DFT results

HfZrS3O in Amm2 | PW91 | DOS within ~0.4 eV of EF: 0.072 states/eV per atom
V₄Sb₂O₉ in Pbam | DFT-r2SCAN | magnetization M: 0.53 μ_B/atom
NiZnSe₂ in R3̄m, -0.8% biaxial strain in the (0001) plane | DFT-PBE | wavenumber of the lowest-lying optical phonon at the Brillouin zone centre (negative if imaginary): 68.48 1/cm
In₂AgCu in P6̄m2 | PET-OMat-S (machine-learned potential) | E_f: 0.07 eV atom⁻¹
AgInCuSn in Pm, at 0.5 GPa | DFT-PBE | cell length a: 5.722 Å | lattice constant b: 4.235 Å | c-axis length: 6.919 Å | density: 8.050 g/cc | average nearest-neighbor distance: 2.711 Å | shortest Sn nearest-neighbour distance: 2.608 Å
SnCdO₂ in P4mm | r2SCAN+D3(BJ) | average volume per atom: 16.7 Å3/atom
CdZnSi₂O₆ in R3 | DFT-PBEsol | E_f: -2.18 eV atom⁻¹
Li₂CoRhO₄ in C2/m | DFT-PBE | E_f: -1.31 eV atom⁻¹
L12 PtNi₃, on the lattice of MnNi3 | WC | magnetization M: 0.52 μ_B/atom; vs observed: unstrained PtNi3 (Cu3Au type (L1_2), ordered, Pm-3m): saturation moment per atom = 0.38 μB (annealed, ordered; extrapolated to 0 K)
novgorodovaite (CaCH₂O₃Cl), -0.5% biaxial strain in the (001) plane | DFT-PBEsol | average volume per atom: 11.5 Å3/atom; vs observed: unstrained CaCH2O3Cl (C2/m): volume = 11.88 Å³/atom (diffraction)
BaFe₂TiO₆ in P4/mmm | rigid-ion Morse (force field) | average volume per atom: 11.8 Å3/atom
SnPbSe₂ in R3̄m | DFT-r2SCAN (remark: doubtful: the gap is so narrow that the bands may be crossed or inverted) | calculated lowest direct band-gap energy E_dir: 0.100 eV